Calculated properties

At the PET-OMAD-S (machine-learned potential) level, the Sc-Ag-Zn compound Sc5Ag4Zn (P4/mmm) shows a volume of 19 Å3/atom.
According to GGA-PBEsol, Zn2YIn3Ge2N8 (C2) has a volume of 14 Å3/atom.
According to GGA-PBEsol, InAl3As3Sb (R3m) has a volume of 26 Å3/atom.
At the r²SCAN level, Cs5CuSb2 (cesium copper antimonide) (R-3m) shows a volume of 45 Å3/atom.
At the GGA-PBEsol level, ZnAlSbTe (Cm) shows a volume of 29 Å3/atom.
According to PET-OMAD-S (machine-learned potential), the Nb-W-Mo compound Nb3W2Mo3 (P-1) has a volume of 16 Å3/atom.
At the r²SCAN level, Au3In5Sb (gold indium antimonide) (Imm2) shows a volume of 24 Å3/atom.
At the mBEEF level, BaCaAl4Se4Te4 (C222) shows a volume of 32 Å3/atom.
At the GGA-PBEsol level, AgCu2AsSe4 (Fmm2) shows a volume of 22 Å3/atom.
At the PET-OMat-S (machine-learned potential) level, the Hf-Zr-Co-Zn compound Hf3ZrCo4Zn4 (Cm) shows a volume of 15 Å3/atom.
At the MACE-MPA-0 (machine-learned potential) level, Ti3TlC (Pm-3m) shows a volume of 15 Å3/atom.
At the PET-OMat-S (machine-learned potential) level, orthorhombic LuFeO3 (Pnma) shows a volume of 11 Å3/atom. Measurements on it find a volume of 10.94 Å³/atom (diffraction).